DFT results

| compound | space group | system | lab value | theory | remark | result |
|---|---|---|---|---|---|---|
| Ag2CdGeTe4 | I-42m | -3% uniaxial strain along [100] | - | DFT-HSE06 | - | computed E<sub>g</sub>^dir 0.468 eV |
| MgPd<sub>4</sub>Pt<sub>4</sub> | I4/mmm | - | - | PET-OMat-S (machine-learned potential) | - | E<sub>f</sub> -0.26 eV/atom |
| Pb<sub>5</sub>SnS<sub>3</sub>Te<sub>3</sub> | P3m1 | -2.4% uniaxial strain along [0001] | - | GLLB-SC | doubtful | direction-averaged hole mass m<sub>h</sub> (harmonic mean) 0.143 m0 |
| SrMg<sub>2</sub>Zn<sub>6</sub> | Immm | - | - | MACE-MPA-0 (machine-learned potential) | without LO-TO splitting | highest Γ-point phonon frequency 235 cm^-1 |
| CoBr<sub>3</sub> (cobalt(III) bromide) | C2/m | - | - | rev-vdW-DF2 | - | compression modulus 25 GPa |
| β-nickel diphosphate | - | - | - | DFT (LDA) | - | net magnetic moment μ 0.36 μB per atom |
| magnesium aluminum oxide spinel | Fd-3m | -1.5% biaxial strain in the (110) plane | unstrained MgAl2O4 (Fd-3m): volume = 9.42 Å³/atom (diffraction) | DFT-HSE06 | - | cell volume per atom 9.2 Å^3/atom |
| Al2SSeTe | Cm, no. 8 | lattice fixed to that of Ga2SSeTe | - | DFT (LDA) | - | computed electronic band gap 1.06 eV |
| CaMgO4 | R-3 | P-1 order with 50% unlike pairs | - | DFT-HSE06 | - | computed electronic band gap 5.55 eV |
| Bi2Te3-type In2Te3 | R-3m | - | In2Te3 (β, F-43m): formation enthalpy = -199 kJ/mol | r2SCAN+rVV10 | - | E<sub>f</sub> -0.37 eV/atom |
| Sc<sub>4</sub>AgNi<sub>2</sub>Hg | R-3m | - | - | PET-OMat-S (machine-learned potential) | - | E<sub>f</sub> -0.36 eV/atom |
| SrZrN<sub>2</sub> | I-42d | at 1.5 GPa | - | DFT-PBEsol | - | direction-averaged hole mass m<sub>h</sub> (harmonic mean) 1.051 m0 |